Simulation summary

At the r²SCAN+rVV10 level, Cu1 Ir1 Sr6 (space group C2/m) shows a L* (CIELAB colour) of 79, an a* value of 0.00, a b* value of 10 and a colour coordinate C* (CIELAB) of 10. According to r2SCAN, Rh4 Ti5 W1 (space group P4/mmm) has an electric field gradient V$_{zz}$ at W of 27.7 ×10²¹ V/m² and a η$_Q$(W) of 0.00. At the r2SCAN level, HfTiCu (space group P4/mmm) shows a K$_0$ of 129 GPa. When TeO2 (P41212) is measured, the longitudinal speed of sound is 3.512 km/s (tetragonal, 298 K, Hill average from single-crystal constants, ultrasonic pulse), the transverse speed of sound is 0.617 km/s (slow shear wave), the mean speed of sound is 1.907 km/s (single crystal, 303 K) and the Debye temperature is 232 K (tetragonal, single crystal, from elastic constants extrapolated to 0 K, ultrasonic elastic constants). At the r2SCAN level, alpha-TeO$_2$ (space group P4$_1$2$_1$2) shows a Pugh's ratio B/G of 1.96, a longitudinal sound velocity of 3.38 km s⁻¹, a sound velocity v$_T$ (shear mode) of 1.86 km s⁻¹, a mean sound speed of 2.08 km s⁻¹, a Debye temp. of 250 K and a κ$_L$,min of 0.65 W/m·K. At the r2SCAN level, Mg5ScS6 (space group C2/m) shows an electric field gradient V$_{zz}$ at Sc of 4.18 ×10²¹ V/m², a η$_Q$(Sc) of 0.36, a magnitude of C$_Q$(Sc) of 22.2 MHz and a maximum scandium nuclear quadrupole resonance (NQR) frequency of 4.70 MHz. At the r2SCAN level, Cu1 In2 La2 (space group C2/m) shows a La 5d orbital occupancy per atom of 2.1, a DOS-weighted average of E − E$_F$ over occupied La 5d states of -1.65 eV, a La 4f orbital occupancy per atom of 0.1, a DOS-weighted average of E − E$_F$ over occupied La 4f states of -1.00 eV, a Cu 3d orbital occupancy per atom of 9.7 and a DOS-weighted average of E − E$_F$ over occupied Cu 3d states of -2.76 eV. According to r2SCAN, Hf3N2 (space group R3m) has an imaginary part of the interband dielectric function at 3 eV of 8.0 and an imaginary part of the interband dielectric function at 5 eV of 7.1. At the r²SCAN+rVV10 level, C$_9$H$_{10}$Br$_2$N$_2$O$_3$ (space group P-1) shows an average Bader charge of C of 0.51 e, an average Bader charge of H of 0.17 e, an average Bader charge of O of -1.25 e, an average Bader charge of N of -1.29 e and an average Bader charge of Br of 0.00 e.